Simulation summary

Zn4S2SeTe [No. 156] | DFT (PBEsol) | volume 22 Å³ per atom
argutite (germanium(IV) oxide) | HSE06@PBE | computed direct gap E_g,dir 3.315 eV; vs expt.: band gap 4.6 eV (rutile)
BaSrCa2Sn2 [No. 31] | DFT-LDA (remark: doubtful: it includes the strain energy of another functional's geometry) | ΔH_f -0.8 eV/atom
CoPtNi4Cu2 [No. 156], 5 GPa | DFT (PBE) | electronic DOS in a window of about ±0.4 eV centered on the Fermi energy 1.165 states/eV per atom | spin polarisation in the vicinity of the Fermi level -63.03 % | largest local spin magnetic moment μ_spin 1.707 μB
ThRu2Ge2 [No. 139], uniaxial [110] strain of +1.6%, laterally clamped | DFT (r2SCAN) | average nearest-neighbour interatomic distance 2.622 Å | distance from germanium to the closest atom in its first coordination shell 2.455 Å | first-shell Ge bond distance (max.) 2.628 Å
CdI2-type iron dibromide, under uniaxial strain of -1% in the [11-20] direction | rev-vdW-DF2 | avg. transverse strain ε_T 0.250 %
gold | DFT (PBE) | C44 26.42 GPa | ν (Hill average) 0.437 | longitudinal wave velocity of the polycrystalline aggregate 3.008 km/s | transverse acoustic velocity v_T in polycrystalline form 1.007 km/s | elastic Debye temperature θ_D 130.3 K; vs expt.: C44 42 GPa (fcc, 298 K), Poisson's ratio 0.42 (fcc), longitudinal speed of sound 3.24 km/s (polycrystal, 295 K), transverse speed of sound 1.2 km/s (approximate), Debye temperature 165 K (fcc, 0 K, calorimetric)
GaAlAsSb [R3m] | rSCAN | electron band mass 0.09 m₀
MnP-type platinum monosilicide | DFT (PBE) | electronic DOS in a window of about ±0.2 eV centered on the Fermi energy 0.234 states/eV per atom | G_Hill 68.68 GPa | isotropic Young's modulus in the Voigt–Reuss–Hill (VRH) scheme 181.9 GPa
O3-potassium chromium disulfide, (0001) plane strained biaxially by -2.4% | DFT (r2SCAN) | (0001) out-of-plane strain 1.496 %
TaHf4C2N3 [No. 166], under biaxial strain of +2.4% in the (0001) plane, other dimensions fixed | TPSS | electronic DOS in a window of about ±0.2 eV centered on the Fermi energy 0.288 states/eV per atom
NiAs-type PtBi [P63/mmc] | PET-MAD-S 1.6 (machine-learned potential) | volume 23 Å³ per atom; vs expt.: volume 22.13 Å³/atom (diffraction)
SnSSe [No. 8], under biaxial strain of +2.4% in the (100) plane, other dimensions fixed | vdW-DF-C09 | computed E_g 0.6 eV; vs expt.: SnSSe (alloy, P-3m1): band gap 1.59 eV (nanostructure, diffuse reflectance)
CuCo3 [No. 123] | MACE-MPA-0 (machine-learned potential) (remark: without LO-TO splitting) | ω_max(Γ) 240 cm^-1
In2VCS [P-6m2] | DFT-LDA | computed E_g 0.0 eV
In6Se7 [P21/m], +1.6% uniaxial strain along [010], other dimensions held | DFT (r2SCAN) | average nearest-neighbour interatomic distance 2.730 Å | distance from selenium to the closest atom in its first coordination shell 2.649 Å | first-shell Se bond distance (max.) 3.166 Å
PrLaCo4P4 [No. 123] | DFT (PBE) (remark: 4f levels left out) | computed lowest unoccupied minus highest occupied band energy on the Brillouin-zone sampling grid (can exceed the band gap, 0 if smaller than 0.1 eV) 0.00 eV
Ca2LiGe [F-43m] | DFT (PBE) | electronic DOS in a window of about ±0.2 eV centered on the Fermi energy 0.651 states/eV per atom | C11 25.18 GPa | C12 25.90 GPa | C44 -3.96 GPa
Ba2FeNbO6 [P4/mmm], -0.8% biaxial strain in the (110) plane | DFT (PBEsol) | length of lattice vector a 3.985 Å | lattice constant c 8.176 Å | density 6.644 g/cc | average nearest-neighbour interatomic distance 2.130 Å | distance from barium to the closest atom in its first coordination shell 2.740 Å | first-shell Ba bond distance (max.) 2.973 Å
brucite-type H2CoO2, under biaxial strain of +1.6% in the (0001) plane, other dimensions fixed | optB88-vdW | net spin moment 0.6 μB per atom
PdSeS [No. 14] | DFT (PBEsol) | distance from palladium to the closest atom in its first coordination shell 2.335 Å | first-shell Pd bond distance (max.) 2.428 Å
CuPt-ordered Ga2PAs, under uniaxial strain of +3% in the [0001] direction | DFT (PBE) (remark: without LO-TO splitting) | ω_max(Γ) 320 cm^-1
Hf2HgN2 [No. 99], keeping the Ti2HgN2 lattice | DFT (PBEsol) (remark: doubtful: it relaxed to a cell whose proportions differ from the given one's by over 8%) | electronic DOS in a window of about ±0.2 eV centered on the Fermi energy 0.274 states/eV per atom
Bi2Sb4Se6Te3, nanosheet | DFT (PBE) | conduction band minimum below the vacuum level 4.8 eV